DFT results

Ge2N2S in I4/mmm by WC → calculated energy gap 0.00 eV
SrCaMg4Si2Sn2 in Amm2 by HSE12 → DOS near E_F (about ±0.2 eV) 0.200 states/eV per atom
Li2TlI3 in P-4m2, at 4 GPa by TASK → calculated minimum direct band gap 4.806 eV
Zr2PtSi2 in Immm by BEEF-vdW → mean atomic volume 17.1 Å3/atom
TaTiSi in I4/mmm by OFR2 → formation energy -0.56 eV per atom
BaSbO3 in C2/m by r2SCAN → calculated energy gap 1.03 eV; vs measured: BaSbO3 (breathing-distorted cubic perovskite, Fm-3m): smallest direct gap 2.54 eV (powder, 300 K, diffuse reflectance spectroscopy)
AgNaSn2Cl6 in R3 by WC → lowest optical phonon frequency at Γ (imaginary shown as negative) 43.54 cm^-1
Zr5Al in Cmmm by MS-PBEl → mean atomic volume 21.8 Å3/atom
ordered SrAl0.5In1.5 in Cm by r2SCAN → electron-phonon coupling constant λ 0.263, conduction-electron mean free path at 300 K 11.57 nm
rock salt SrO, uniaxial strain ε = +1.5% along [001] by rigid-ion Morse (force field) → mean atomic volume 17.2 Å3/atom; vs measured: unstrained SrO (Fm-3m): volume 17.01 Å³/atom (diffraction)
Hf2Nb2CN3 in Pmmm by PBEsol → lowest optical phonon frequency at Γ (imaginary shown as negative) 112.6 cm^-1, electron-phonon coupling constant λ 0.911, conduction-electron mean free path at 300 K 3.589 nm
W3MoS3Se5 in P3m1 by r²SCAN+D3(BJ) → lowest optical phonon frequency at Γ (imaginary shown as negative) 16.65 cm^-1
ScInS2 in R-3m by PBEsol → mean atomic volume 21.5 Å3/atom
Y4Ga2N in I4/mmm by PBEsol → unit cell dimension a 4.613 angstrom, c lattice constant 14.84 angstrom, mass density 5.354 g/cm3, avg. NN distance r_NN 2.546 angstrom
BeZnTe2 in P-4m2 by PBEsol → mean atomic volume 24.9 Å3/atom
LiSrZnF6 in P312 by MN15-L → calculated energy gap 0.00 eV